{"compound": "antifluorite dirubidium oxide", "space_group": "Fm-3m", "method": "revPBE+D3", "average volume per atom [Å³ per atom]": 26, "experiment": "volume = 25.52 Å³/atom (diffraction)"}
{"compound": "kesterite copper zinc tin sulphide", "method": "vdW-DF-cx", "average volume per atom [Å³ per atom]": 20, "experiment": "volume = 20.02 Å³/atom (293 K, diffraction)"}
{"compound": "SrGe2", "space_group": "P-3m1", "method": "BEEF-vdW", "average volume per atom [Å³ per atom]": 27, "experiment": "volume = 25.11 Å³/atom (diffraction)"}
{"compound": "CsCl-type RhSc", "method": "revTPSS", "average volume per atom [Å³ per atom]": 16, "experiment": "volume = 16.45 Å³/atom (diffraction)"}
{"compound": "epsilon-iron monosilicide", "method": "LDA", "average volume per atom [Å³ per atom]": 10}
{"compound": "rutile-type ruthenium oxide", "method": "HSEsol", "average volume per atom [Å³ per atom]": 10, "experiment": "volume = 10.46 Å³/atom (diffraction)"}
{"compound": "AlMnCu2 Heusler alloy", "method": "vdW-DF-cx", "average volume per atom [Å³ per atom]": 13, "experiment": "volume = 13.17 Å³/atom (diffraction)"}
{"compound": "Heusler InTiPd2", "method": "HSE06+D3", "average volume per atom [Å³ per atom]": 16}
{"compound": "V4KO10", "space_group": "Cmcm", "method": "BLYP", "remark": "it relaxed far from the starting structure", "average volume per atom [Å³ per atom]": 21, "experiment": "volume = 13.26 Å³/atom (diffraction)"}
{"compound": "InSmBa2Te5", "space_group": "Cmc21", "method": "HSE06+D3", "average volume per atom [Å³ per atom]": 35, "experiment": "volume = 35.76 Å³/atom (153 K, diffraction)"}
{"compound": "tetragonal Na3PS4", "space_group": "P-421c", "method": "RPBE", "average volume per atom [Å³ per atom]": 24, "experiment": "volume = 21.44 Å³/atom (300 K, diffraction)"}
{"compound": "zinc-blende aluminium arsenide", "space_group": "F-43m", "method": "r2SCAN-L", "average volume per atom [Å³ per atom]": 23, "experiment": "volume = 22.67 Å³/atom (diffraction)"}